compound  space group  case  method  remark  V/N [Å3/atom]  observed
2H-Ge  -  ε_[11-20] = -0.75%, uniaxial  DFT-PBE  -  23.8  unstrained Ge (Fd-3m): volume 22.64 Å³/atom (298 K, diffraction)
W  Im-3m  -  DFT (LDA)  -  15.4  volume 15.85 Å³/atom (diffraction)
TiSiC2  #186  -  MACE-MPA-0 (machine-learned potential)  -  11.6  -
BaPbZr2O6  Pmm2  -2.4% uniaxial strain along [100]  DFT-PBE  -  15.0  -
ZrNb3O8  Pmmm  -  MACE-MPA-0 (machine-learned potential)  -  12.5  -
hexagonal Mg2Ni  -  ε_[0001] = -3%, uniaxial  EAM (force field)  doubtful: it relaxed to a cell whose proportions differ from the given one's by over 8%  19.0  unstrained Mg2Ni (P6222): volume 17.25 Å³/atom (diffraction)
K6Ni2O5  #12  -  PBE+U  -  20.0  -
HfTa2C3  #164  ε_[1-100] = -1.5%, uniaxial  DFT-PBEsol  -  11.2  -
ZrTi2NbSi8  Pm  +2% uniaxial strain along [100]  DFT-r2SCAN  -  15.1  -
palmierite-type Sr3V2O8  -  -  vdW-DF  -  15.1  volume 14.10 Å³/atom (diffraction)
Pt4Ge3Si3  P-6m2  -  PET-MAD-S 1.6 (machine-learned potential)  -  16.9  -
ordered Hf0.5Zr1.5CN  #8  -0.75% biaxial strain parallel to (100)  PET-MAD-S 1.6 (machine-learned potential)  -  12.3  -
ordered Hf0.6Zr0.4N  #166  P = 8 GPa  DFT-r2SCAN  -  11.4  -
Ta2WOs  #225  -  DFT-PBEsol  -  16.1  -
RhPt  #123  -  CHGNet 0.3.0 (machine-learned potential)  -  14.9  -
rock-salt SnTe  -  -  DFT-PBEsol  -  31.1  volume 31.45 Å³/atom (diffraction)
A15 V3Pb  -  ε_[111] = +1.6%, uniaxial  DFT-PBE  -  15.8  unstrained V3Pb (Pm-3n): volume 15.04 Å³/atom (diffraction)
MoSSe  #156  +1.5% biaxial strain parallel to (0001)  GFN1-xTB (tight binding)  doubtful: it relaxed to a cell whose proportions differ from the given one's by over 8%  19.5  -
cubic perovskite CsCdCl3  -  -3% biaxial strain parallel to (001)  DFT-PBE  -  29.1  unstrained CsCdCl3 (Pm-3m): volume 28.12 Å³/atom (diffraction)
Mn5Sn3Ge4  #107  -  DFT-PBE  -  17.2  -
Al2Au  #140  -  DFT-PBEsol  -  17.2  Al2Au (Fm-3m): volume 18.00 Å³/atom (diffraction)
LaLuS3  #11  -  DFT-PBE  -  24.8  -
Mg3Se2Te  #156  -0.75% biaxial strain parallel to (0001)  WC  -  28.6  -
Li2ZrWO6  #146  -  DFT-PBEsol  -  10.6  -